First-principles data

1. Cs5AuO2Te [P4/mmm]: DFT-HSE06 calculated bandgap energy 2.22 eV
2. Sc3Zn2Ga [P4/mmm, tetragonal]: HSEsol calculated bandgap energy 0.00 eV
3. VSn2(101) slab [I4/mcm, tetragonal], d_slab = 10.3 Å: HSE12s calculated bandgap energy 0.00 eV
4. ordered Ba0.5Sr0.5O2 [Cmmm, orthorhombic]: SOGGA calculated bandgap energy 2.29 eV
5. ZnTaNO2 [I4/mcm, tetragonal]: DFT-PBEsol calculated bandgap energy 0.00 eV
6. chrome carbide(0001) slab [R-3c, rhombohedral], d_slab = 4.5 Å: PBEsol+DMFT calculated bandgap energy 0.00 eV [measured: bulk Cr3C2 (Pnma): band gap 0 eV (metallic, no gap)]
7. RuCo2Al, (110) thin film, approx. thickness 8 Å, Pt instead of the outermost Al: PBEsol+DMFT calculated bandgap energy 0.00 eV
8. TiIrGe [Pnma]: DFT-PBEsol calculated bandgap energy 0.00 eV [measured: band gap 0 eV (a metal, no gap)]
9. AlGeTe3 [P-31m, trigonal], freestanding sheet, 2L: rVV10 calculated bandgap energy 0.86 eV
10. IrNi6Ag [P4/mmm, tetragonal]: DFT-HSE06 calculated bandgap energy 0.00 eV
11. Ag7Zn2Ga2 [Imm2, orthorhombic]: BLYP calculated bandgap energy 0.00 eV
12. PbCu2O3 [Cmmm, orthorhombic]: DFT-HSE06 calculated bandgap energy 0.00 eV
13. Sc3AgIn2(10-10) slab [P-3m1, trigonal], d_slab = 4.3 Å: r2SCAN+rVV10 calculated bandgap energy 0.00 eV
14. ThOI2 [R3m, rhombohedral]: HSE06+D3(BJ) calculated bandgap energy 2.40 eV
15. LaZrPd2Sb2 [P-3m1], (11-20) surface, 9.1 Å film: DFT-HSE06 calculated bandgap energy 0.00 eV
16. TiSn4S8Se2 [C2/m, monoclinic]: HSE06+D3(BJ) calculated bandgap energy 0.89 eV
17. LiCdInTeSe2 [P1, triclinic]: DFT-HSE06 calculated bandgap energy 2.01 eV
18. aluminum sulfide [C2/m, monoclinic]: HSE12 calculated bandgap energy 2.98 eV [measured: Al2S3 (P61): band gap 4.1 eV]
19. HfCoNiGa(110) slab [F-43m, cubic], d_slab = 6.3 Å: PBEsol+DMFT calculated bandgap energy 0.00 eV
20. Cu4AlGa3O8 [C2/m, monoclinic]: DFT-r2SCAN calculated bandgap energy 1.52 eV
21. Ga4Al2PSb2As3 [P1, triclinic]: PBEsol+D3(BJ) calculated bandgap energy 0.50 eV
22. Na2LiPSe4(100) slab [I-4, tetragonal], d_slab = 14.2 Å: DFT-HSE06 calculated bandgap energy 2.54 eV
23. Fe2CoNi5 [Cmmm, orthorhombic]: DFT-HSE06 calculated bandgap energy 0.00 eV
24. CaGaBSnO6 [R3, rhombohedral]: GW (G0W0 from r2SCAN) calculated bandgap energy 5.18 eV
25. Pb4SnS5(100) slab [I4/m, tetragonal], d_slab = 9.3 Å: DFT-HSE06 (remark: doubtful: the cells may differ in a second way, such as a distortion that only some of them made, so their differences needn't come from the stated change) calculated bandgap energy 1.60 eV [measured: bulk Pb0.8Sn0.2S (alloy, Pnma): band gap 1.22 eV (295 K, diffuse reflectance)]
26. Na3HF2 [P-3m1]: DFT-HSE06 calculated bandgap energy 4.73 eV
27. LaBS3(100) slab [P21/m, monoclinic], d_slab = 10.0 Å: HISS calculated bandgap energy 3.13 eV [measured: bulk LaBS3 (Pna21): band gap 3.18 eV]
28. Be2Re [P63/mmc], (10-10) surface, 3.8 Å film: PBEsol+SOC calculated bandgap energy 0.00 eV
29. Pb3SnS2Se2(110) slab [P4/mmm, tetragonal], d_slab = 14.9 Å: DFT-HSE06 calculated bandgap energy 0.73 eV
30. Au8Ga2Sb [C2/m, monoclinic]: WC calculated bandgap energy 0.00 eV
31. MgCdSTe [Pmc21, orthorhombic]: DFT-HSE06 calculated bandgap energy 2.21 eV
32. antimony [Imma, orthorhombic]: DFT (LDA) calculated bandgap energy 0.00 eV [measured: Sb (amorphous): band gap 0.1 eV]